First-principles data

Within r2SCAN0, of the electrons alone, at long wavelengths, the lutetium hafnium oxide Lu2Hf2O7 in C2/m is found to have a birefringence δ of 0.053 and an index of refraction (n) of 1.789.
Within r2SCAN, of the electrons alone, at long wavelengths, Ca3VN3 in Cmcm is found to have a birefringence δ of 0.904 and an index of refraction (n) of 2.719.
Within r2SCAN, of the electrons alone, at long wavelengths, the sodium erbium titanium oxide NaErTi2O6 in Pmn2_1 is found to have a birefringence δ of 0.101 and an index of refraction (n) of 2.350.
Within r2SCANh, of the electrons alone, at long wavelengths, Sr2Ti6O11N2 in C2/m is found to have a birefringence δ of 0.322 and an index of refraction (n) of 2.286.
Within r2SCANh, of the electrons alone, at long wavelengths, the thallium bismuth oxide TlBiO3 in R3c is found to have a birefringence δ of 0.144 and an index of refraction (n) of 2.412.
Sr6ScAl(BO3)6 in R-3 was studied in r2SCANh, of the electrons alone, at long wavelengths, where its birefringence δ equals 0.016 and its index of refraction (n) equals 1.729.
K3V3O8 in P-3m1 was studied in HSE06, on the structure from r2SCAN+U, of the electrons alone, at long wavelengths, where its birefringence δ equals 0.075 and its index of refraction (n) equals 1.892.
V2Sb24O41 in P222 was studied in r2SCAN, of the electrons alone, at long wavelengths, where its birefringence δ equals 0.052 and its index of refraction (n) equals 2.358.
Within r2SCANh, of the electrons alone, at long wavelengths, Al2Ge2O7 in C2/c is found to have a birefringence δ of 0.021 and an index of refraction (n) of 1.696.
the barium lutetium oxide BaLu2O4 in Pnma was studied in PBE0, of the electrons alone, at long wavelengths, where its birefringence δ equals 0.027 and its index of refraction (n) equals 1.962.
LiCa2FeN2 in P42/mnm was studied in HSE06, on the structure from r2SCAN, of the electrons alone, at long wavelengths, where its birefringence δ equals 0.012 and its index of refraction (n) equals 2.511.
Within r2SCANh, of the electrons alone, at long wavelengths, ordered Mg0.5Hg0.5Te in R3m is found to have a birefringence δ of 0.173 and an index of refraction (n) of 2.790.
Within r2SCAN, of the electrons alone, at long wavelengths, the sodium indium selenide NaInSe2 in Fd-3m is found to have a birefringence δ of 0.000 and an index of refraction (n) of 2.580.
the calcium vanadium oxide Ca2V2O7 in P-1 was studied in r2SCAN, of the electrons alone, at long wavelengths, where its birefringence δ equals 0.066 and its index of refraction (n) equals 1.899.
Within r2SCAN, of the electrons alone, at long wavelengths, the cobalt aluminum oxide CoAl3O6 in R3 is found to have a birefringence δ of 0.003 and an index of refraction (n) of 2.036.
Within r2SCANh, of the electrons alone, at long wavelengths, the magnesium tantalum oxide MgTa2O6 in P4_2/mnm is found to have a birefringence δ of 0.094 and an index of refraction (n) of 2.109. Experimentally, it has a refractive index of 2.07 (in the basal plane, direct focusing in a polarizing microscope).